Computed values

When PtAg4 (space group I4/m) is calculated with r²SCAN+D3(BJ), the V/N is 16.4 Å³ per atom. When Al substituting for Ge (site 1 of 6) in Ge3Si (space group R3m) (1 in 24) is calculated with hybrid DFT (HSE06), the calculated widest gap in the density of states around EF is 0.804 eV and the calculated ε(lowest unoccupied) − ε(highest occupied) is 0.000 eV. We ran DFT (PBEsol) on As_O (2-fold site) in monoclinic zinc molybdate (1 of 16 replaced) (remark: doubtful: two programs disagree under PBEsol) and found that its maximum local spin moment is 0.412 μ_B. We ran r²SCAN+SOC on Sb_Nb in diniobium carbide (space group P-3m1) (1 of 18 replaced) and found that its average DOS within approximately ±0.4 eV of the Fermi level is 0.353 states/eV per atom. We ran hybrid DFT (HSE06) on V_O^{×} (site 6 of 6) in SrBiNO5 (space group P1) (32-atom supercell, referenced to the pure elements) and found that its defect formation energy is 1.25 eV. When Au_Co (next to 6 Al and 6 Co) in TiCo2Al2 (space group R3m) (1 of 14 replaced) is calculated with DFT (PBEsol), the lattice parameter along the a axis is 2.759 Å, the lattice constant c is 30.16 Å, the mean dopant-site bond length (CN = 12) is 2.711 Å and the volumetric strain based on volume per atom is 1.879 %. We ran DFT (r2SCAN) on the (11-20) surface of SrFeO6I (space group P312) (thickness t = 10.4 Å) (remark: not the ground state; doubtful: two programs disagree under PBEsol) and found that its total magnetic moment per atom is 0.44 Bohr magnetons per atom. When Ba2SrCaBi2 (space group P-4m2) is calculated with DFT (PBEsol), the compression modulus is 25 GPa. We ran SevenNet-l3i5 (machine-learned potential) on the (10-10) surface of Zr3NiCu2Al3 (space group P-62m) (16.9 Å film) and found that its surface energy γ is 1.71 J/m^2. We ran DFT (r2SCAN) on V_Ga^{×} in BaGa2Ge2 (space group Cmcm) (supercell of 30 atoms) and found that its average nearest-neighbor outward relaxation at the defect site is -0.055 Å and its max. displacement of host atoms is 0.116 Å. When the (110) surface of GeTe2 (space group I-42d) (6.2 Å film) is calculated with DFT (LDA), the electron work function is 4.80 eV. We ran DFT (r2SCAN) on Fe_Cu (site 2 of 4) in Pt2Cu3 (space group P4/mmm) (with 8.33% iron) (remark: doubtful: the cell, or its vacuum, may be too small for this result) and found that its mean dopant-site bond length (CN = 12) is 2.679 Å. We ran DFT (r2SCAN) on ordered Ga0.25Al0.75N (space group R3m) and found that its lattice parameter along the a axis is 3.112 Å and its lattice constant c is 61.01 Å. When the (101) surface of scheelite gadolinium niobate (thickness t = 14.2 Å) is calculated with hybrid DFT (HSE06) (remark: doubtful: the cells may differ in a second way, such as a distortion that only some of them made, so their differences needn't come from the stated change), the calculated bandgap is 5.17 eV. Experiment gives bulk GdNbO4 (monoclinic fergusonite, C2/c) a band gap of 4.93 eV (powder, UV-vis diffuse reflectance). We ran hybrid DFT (HSE06) on the (100) surface of ordered In0.4Ga0.6P (space group I-4m2) (thickness t = 5.9 Å) and found that its E_vac − E_VBM is 5.60 eV. We ran PET-OMat-S (machine-learned potential) on Co3NiCu3 (space group Imm2) and found that its Voigt–Reuss–Hill shear modulus is 73.90 GPa, its E_Hill is 193.6 GPa, its νH is 0.310, its longitudinal wave speed cL in a polycrystal is 5.460 km/s, its polycrystalline shear wave velocity is 2.866 km/s and its elastic Debye temperature θD is 426.1 K.